When AgCu4NiSn2 (R3m) (pressure: 8 GPa) is calculated with PBEsol, the relative volume change is -5.157 %.
When ordered SnS0.5Se0.5 (Pmm2) (+2% isotropic strain within the (001) plane) is calculated with PBE+rVV10L, the mean atomic volume is 26.7 Å³ per atom.
We ran PBE on ordered Mg0.25Zn0.75O (P3m1) and found that its unit cell dimension a is 3.293 angstrom, its lattice parameter c is 10.52 angstrom, its crystallographic density Dx is 4.782 g/cm3, its ⟨dNN⟩ is 1.999 angstrom, its minimum first-shell distance around Mg is 1.985 angstrom and its longest Mg bond length in the first coordination shell is 2.000 angstrom.
When Sr5Ni2BiO10 (I4/mmm) is calculated with PBE+U, the unit cell dimension a is 5.345 angstrom and the lattice parameter c is 18.20 angstrom.
When PtTiN2 (R-3m) is calculated with PBE, the mean atomic volume is 10.7 Å³ per atom.
When LaYAl2O6 (R32) (-1% [0001] uniaxial strain) is calculated with PBE, the computed min. direct gap is 4.616 eV.
When Fe4Ta2O9 (P-3c1) (-1.5% isotropic strain within the (0001) plane) is calculated with PBE, the unit cell dimension a is 5.133 angstrom, the lattice parameter c is 14.57 angstrom, the crystallographic density Dx is 7.285 g/cm3, the ⟨dNN⟩ is 1.986 angstrom, the minimum first-shell distance around Ta is 1.920 angstrom and the longest Ta bond length in the first coordination shell is 2.137 angstrom. Measurements on unstrained Fe4Ta2O9 (trigonal corundum-derived, P-3c1) find a = 5.232, c = 14.238 Å (296 K, powder XRD).
We ran PBE on TiMo2NiSi4 (Pm) (-1% [100] uniaxial strain) and found that its unit cell dimension a is 4.722 angstrom, its b is 4.326 angstrom, its lattice parameter c is 5.445 angstrom, its crystallographic density Dx is 6.198 g/cm3, its ⟨dNN⟩ is 2.418 angstrom and its minimum first-shell distance around Ni is 2.312 angstrom.
We ran LDA on Sc2In3GaN6 (Cm) ((001) in-plane biaxial strain of +2.4%, no out-of-plane cell relaxation) and found that its conduction-band effective mass is 0.16 m_e.
We ran r2SCAN on CoCu (P-6m2) (remark: doubtful: it includes the strain energy of another functional's geometry) and found that its formation energy is 0.12 eV atom⁻¹.
We ran PBEsol on PbSi4Ge5 (I-4m2) (remark: doubtful) and found that its density of states N(E) averaged over approximately EF ± 0.2 eV is 0.082 states/eV per atom.
When HfVSi2 (Cmmm) is calculated with PBE (remark: without LO-TO splitting), the highest Γ-point phonon frequency is 360 cm^-1.
We ran r2SCAN+rVV10 on SnGe2SiO8 (C2/m) (+1% [001] uniaxial strain) and found that its conduction-band effective mass is 0.28 m_e.
When a sheet of NbSnS2Se2 (on the lattice of VSnS2Se2) is calculated with WC, the density of states N(E) averaged over approximately EF ± 0.2 eV is 0.389 states/eV per atom.
We ran PBEsol on Pt3Ni3GeSi5 (Pm) (shear strain of +2.4% between the [010] and [001] directions) (remark: doubtful) and found that its density of states N(E) averaged over approximately EF ± 0.4 eV is 0.268 states/eV per atom.
We ran PBE on NiPt3Si4 (Pm) ((001) in-plane biaxial strain of +2.4%, no out-of-plane cell relaxation) and found that its ⟨dNN⟩ is 2.410 angstrom, its minimum first-shell distance around Ni is 2.388 angstrom and its longest Ni bond length in the first coordination shell is 2.919 angstrom.